CrB-type VB (Cmcm)
functional: vdW-DF3-opt2
volume: 9.0 Å³ per atom
lab value: volume = 9.43 Å³/atom (diffraction)

Cu2Ga3 (P-3m1, No. 164), uniaxially strained by +2.25% along [0001]
functional: DFT-r2SCAN
volume: 15.1 Å³ per atom